First-principles data

Sc<sub>3</sub>InGa<sub>2</sub>N<sub>6</sub> [Amm2] / DSH / computed smallest direct gap: 2.230 eV
Cd<sub>7</sub>ZnS<sub>6</sub>Se<sub>2</sub> [P3m1] / HSE06 / lattice constant a: 4.172 Å / lattice constant c: 27.24 Å / density: 4.863 g/cm³ / mean distance to the nearest neighbour: 2.533 Å
antifluorite Mg<sub>2</sub>Si / PET-OMat-S (machine-learned potential) / bulk modulus: 61 GPa; vs expt.: bulk modulus 55 GPa
C22H18O2 [P-1] / rVV10 / volume: 9.0 Å³/atom; vs expt.: volume 9.35 Å³/atom (100 K, diffraction)
Ni<sub>3</sub>AgCu<sub>2</sub>Sb<sub>2</sub> [R3m] / MACE-MPA-0 (machine-learned potential) (remark: without LO-TO splitting) / highest zone-center phonon frequency: 175 cm-1
C<sub>5</sub>H<sub>8</sub>F<sub>4</sub>N<sub>2</sub>O [C2/c] / r²SCAN+D3(BJ) / volume: 8.7 Å³/atom; vs expt.: volume 9.04 Å³/atom (93 K, diffraction)
Au5Zn3 [P4/mmm], at 10 GPa / HSE06 / density of states within about 0.2 eV of the Fermi level: 0.180 states/eV per atom
Ti<sub>3</sub>Ni<sub>3</sub>PtSb<sub>4</sub> [Cm], same cell size and shape as Ti<sub>3</sub>Ni<sub>3</sub>PtBi<sub>4</sub> / BEEF-vdW / mean electron effective mass: 0.96 m_e